{"formula": "CuCrS2", "sg": "R3m", "case": "neutral H interstitial, 28-atom cell", "xc": "DFT-PBEsol", "theoretical energy gap between occupied and unoccupied states [eV]": 0.000}
{"formula": "PdLi2O2(010) surface", "sg": "Immm", "case": "film 7.6 angstroms in thickness", "xc": "DFT-PBEsol", "theoretical bandgap energy [eV]": 0.8}
{"formula": "Ga2AlN3", "sg": "Imm2", "case": "Hg substituting for Ga, 1 in 10", "xc": "DFT-r2SCAN", "theoretical widest band gap in the vicinity of the Fermi level [eV]": 2.084, "theoretical energy gap between occupied and unoccupied states [eV]": 0.000, "measured": "Ga2AlN3 (alloy, P63mc): band gap = 4.09 eV (film, photoluminescence peak)"}
{"formula": "PbSb2O6-type calcium metaantimonate(11-20) surface", "sg": "P-31m", "case": "film 10.5 angstroms in thickness", "xc": "DFT-r2SCAN", "remark": "doubtful: it includes the strain energy of another functional's geometry", "surface formation energy [J/m²]": 1.5}
{"formula": "Ni2GeSi", "sg": "Pmm2", "xc": "MACE-MPA-0 (machine-learned potential)", "remark": "without LO-TO splitting", "highest phonon wavenumber at q = 0 (without LO–TO splitting) [1/cm]": 323}
{"formula": "SnSi3(100) surface", "sg": "Pmn21", "case": "10.1-Å-thick slab passivated with hydrogen", "xc": "WC", "E_vac − E_CBM [eV]": 3.6}
{"formula": "Ni2Co2Fe(100) surface", "sg": "C2/m", "case": "film 10.6 angstroms in thickness", "xc": "DFT-PBEsol", "surface formation energy [J/m²]": 2.9}
{"formula": "AlSc2N3(10-10) surface", "sg": "P-3m1", "case": "film 10.8 angstroms in thickness", "xc": "DFT (LDA)", "remark": "doubtful: it includes the strain energy of another functional's geometry", "surface formation energy [J/m²]": 3.5}
{"formula": "Ge4Si", "sg": "Imma", "case": "neutral silicon interstitial, 30-site supercell, μ_Si at the Si-rich limit", "xc": "DFT-PBEsol", "formation energy E_f [eV]": 3.0}
{"formula": "cadmium(II) oxide", "sg": "Imm2", "case": "neutral copper at an interstitial site, (110) biaxial strain ε = -1%, 32-atom cell, O-rich limit", "xc": "DFT-PBEsol", "formation energy E_f [eV]": 1.1}
{"formula": "CuCo", "sg": "P4/mmm", "xc": "DFT-PBE", "volume [Å³/atom]": 12}
{"formula": "Na5Cl3Br2", "sg": "C2/m", "case": "(100) surface, 9.1 Å film", "xc": "HSE06@PBE", "E_vac − E_CBM [eV]": 1.7}
{"formula": "nickel diarsenide", "sg": "C2/c", "xc": "DFT-PBEsol", "Debye temperature from elastic constants [K]": 351.4}
{"formula": "In2SbAs", "sg": "P-4m2", "case": "germanium on the arsenic site, +2% equibiaxial strain parallel to (001), Ge doping level 12.5%", "xc": "DFT-PBE", "lattice constant a [Å]": 4.630, "length of lattice vector c [Å]": 6.277, "avg. dopant–NN distance (4 neighbors) [Å]": 2.702, "change in average atomic volume [%]": 0.192}
{"formula": "CuPt-ordered GaInAs2", "sg": "R3m", "xc": "HSEsol", "theoretical widest band gap in the vicinity of the Fermi level [eV]": 0.537, "theoretical energy gap between occupied and unoccupied states [eV]": 0.537, "measured": "Ga0.5In0.5As (alloy, F-43m): band gap = 0.75 eV"}
{"formula": "Ag2NaSbS4(100) surface", "sg": "I-42m", "case": "film 6.1 angstroms in thickness", "xc": "DFT (LDA)", "average distance from each atom to its closest neighbor [Å]": 2.384, "z_max − z_min of the slab's atomic positions [Å]": 5.607, "minimum interatomic distance [Å]": 2.331}
{"formula": "Nb2LiNaO6", "sg": "R3", "case": "neutral niobium antisite on the lithium site, relative to the pure elements, supercell of 40 atoms", "xc": "LAK", "remark": "doubtful: it includes the strain energy of another functional's geometry", "formation energy E_f [eV]": 2.9}
{"formula": "Ga6Se3Te2S", "case": "sheet", "xc": "PBE0@PBE", "remark": "doubtful", "E_vac − E_VBM [eV]": 6.5}
{"formula": "rhombohedral ZnIn2S4", "sg": "R3m", "case": "neutral In-on-Zn antisite, 28-atom cell, from the pure elements", "xc": "r²SCAN+D3(BJ)", "formation energy E_f [eV]": 0.2}
{"formula": "δ′-Ti2N", "sg": "I41/amd", "case": "(001) surface, 6.6 Å film", "xc": "rev-vdW-DF2", "electron work function [eV]": 3.7}
{"formula": "CrN", "sg": "P-6m2", "case": "(11-20) surface, 9.4 Å film", "xc": "vdW-DF-C09", "density of states N(E) averaged over approximately EF ± 0.2 eV [states/eV per atom]": 0.908}
{"formula": "cinnabar-type mercuric telluride", "xc": "DFT-PBEsol", "theoretical direct band gap [eV]": 0.513, "measured": "HgTe (F-43m): band gap = 0 eV (a semimetal, at an unstated temperature)"}
{"formula": "TaKCsCl6", "sg": "I-4m2", "xc": "DFT-PBE", "mixing energy relative to Cs2TaCl6 and K2TaCl6 in the Fm-3m structure [meV/atom]": 5.681}
{"formula": "InTa4Te4Se4", "sg": "F-43m", "xc": "DFT-r2SCAN", "remark": "doubtful", "density of states N(E) averaged over approximately EF ± 0.4 eV [states/eV per atom]": 0.408}